ordered Mg0.5Zn0.5O (space group #160) | LAK | volume: 12.1 Å³ per atom
ScInN2 (space group P4/mmm), -1% biaxial strain in the (001) plane | PET-OMat-S (machine-learned potential) | volume: 12.2 Å³ per atom
GaAl3P2As2 (space group #115) | PET-OMat-S (machine-learned potential) | volume: 22.2 Å³ per atom
B2 ScRu (space group Pm-3m) | PBEsol | volume: 15.9 Å³ per atom; vs experiment: volume = 16.43 Å³/atom (diffraction)